Within MACE-MPA-0 (machine-learned potential), TiFe2C (Fm-3m) is found to have a longitudinal speed of sound in a polycrystal of 8.121 km/s, a transverse speed of sound in a polycrystal of 2.625 km/s and an elastic Debye temperature of 421.1 K.

Within MACE-MPA-0 (machine-learned potential), Mg3CdO4 (Pm-3m) is found to have a longitudinal speed of sound in a polycrystal of 7.211 km/s, a transverse speed of sound in a polycrystal of 4.075 km/s and an elastic Debye temperature of 607.6 K.

Within SevenNet-l3i5 (machine-learned potential), CaLaRu2O6 (Fm-3m) is found to have a longitudinal speed of sound in a polycrystal of 5.982 km/s, a transverse speed of sound in a polycrystal of 2.689 km/s and an elastic Debye temperature of 389.7 K.

ScN (Fm-3m) (on the lattice of TiN) was studied in PET-OMat-S (machine-learned potential), where its longitudinal speed of sound in a polycrystal equals 11.73 km/s, its transverse speed of sound in a polycrystal equals 6.780 km/s and its elastic Debye temperature equals 1053 K. Experimentally, unstrained ScN (Fm-3m) has a Debye temperature of 721 K.

Within PET-MAD-S 1.6 (machine-learned potential), rock-salt ZrN (Fm-3m) is found to have a longitudinal speed of sound in a polycrystal of 7.330 km/s, a transverse speed of sound in a polycrystal of 4.289 km/s and an elastic Debye temperature of 615.6 K. Experiment gives it a Debye temperature of 515 K (B1, calorimetric, computed per mole of metal atoms only, low-temperature specific heat).

Within LAK, beta-HgS is found to have a longitudinal speed of sound in a polycrystal of 3.231 km/s, a transverse speed of sound in a polycrystal of 1.468 km/s and an elastic Debye temperature of 162.9 K. In the lab, HgS (cinnabar, P3121) shows a longitudinal speed of sound of 2.4 km/s and a transverse speed of sound of 1.27 km/s. In the lab, HgS (phase not stated) shows a Debye temperature of 152 K (calorimetric, extrapolated to 0 K).

Within MACE-MPA-0+D3(BJ) (machine-learned potential), sphalerite-type CdSe is found to have a longitudinal speed of sound in a polycrystal of 3.260 km/s, a transverse speed of sound in a polycrystal of 1.412 km/s and an elastic Debye temperature of 154.7 K. When CdSe (P63mc) is measured, the longitudinal speed of sound is 3.63 km/s, the transverse speed of sound is 1.622 km/s (polycrystal, 295 K, ultrasonic pulse-echo) and the Debye temperature is 181 K.

CuAl3 (P4/mmm) was studied in LDA, where its longitudinal speed of sound in a polycrystal equals 6.407 km/s, its transverse speed of sound in a polycrystal equals 3.577 km/s and its elastic Debye temperature equals 489.2 K.

Within AM05, zinc-blende HgSe (F-43m) is found to have a longitudinal speed of sound in a polycrystal of 2.939 km/s, a transverse speed of sound in a polycrystal of 1.383 km/s and an elastic Debye temperature of 150.3 K. Experimentally, it has a Debye temperature of 151 K (zincblende, from elastic constants, low-temperature limit).

rock-salt TiC was studied in SevenNet-l3i5 (machine-learned potential), where its longitudinal speed of sound in a polycrystal equals 9.597 km/s, its transverse speed of sound in a polycrystal equals 5.854 km/s and its elastic Debye temperature equals 888.0 K. When TiC (Fm-3m) is measured, the longitudinal speed of sound is 10.12 km/s (ceramic, ultrasonic pulse-echo), the transverse speed of sound is 6.1 km/s (ceramic, 96% dense, pulse-echo ultrasonic) and the Debye temperature is 940 K (from elastic constants).

antiperovskite Ca3GeN was studied in SevenNet-0 (machine-learned potential), where its longitudinal speed of sound in a polycrystal equals 5.892 km/s, its transverse speed of sound in a polycrystal equals 3.545 km/s and its elastic Debye temperature equals 413.1 K.

L12 PdNi3 was studied in MACE-MPA-0 (machine-learned potential), where its longitudinal speed of sound in a polycrystal equals 5.676 km/s, its transverse speed of sound in a polycrystal equals 3.026 km/s and its elastic Debye temperature equals 438.1 K.

AuCu3-type YSn3 (on the lattice of YIn3) was studied in MACE-MPA-0 (machine-learned potential), where its longitudinal speed of sound in a polycrystal equals 3.808 km/s, its transverse speed of sound in a polycrystal equals 1.618 km/s and its elastic Debye temperature equals 185.9 K. In experiments on unstrained YSn3 (Pm-3m), the Debye temperature is 210 K (calorimetric).

Within PBE, CsCl-type SiRu (Pm-3m) is found to have a longitudinal speed of sound in a polycrystal of 6.897 km/s, a transverse speed of sound in a polycrystal of 3.579 km/s and an elastic Debye temperature of 511.6 K.

antifluorite Mg2Ge (Fm-3m) was studied in SevenNet-0 (machine-learned potential), where its longitudinal speed of sound in a polycrystal equals 4.947 km/s, its transverse speed of sound in a polycrystal equals 2.569 km/s and its elastic Debye temperature equals 305.4 K. In experiments on it, the Debye temperature is 488 K.

Within EAM (force field), B2 NiTi is found to have a longitudinal speed of sound in a polycrystal of 5.466 km/s, a transverse speed of sound in a polycrystal of 2.620 km/s and an elastic Debye temperature of 362.6 K. In the lab, NiTi (P21/m) shows a Debye temperature of 356.5 K (polycrystal, calorimetric, relaxation calorimetry).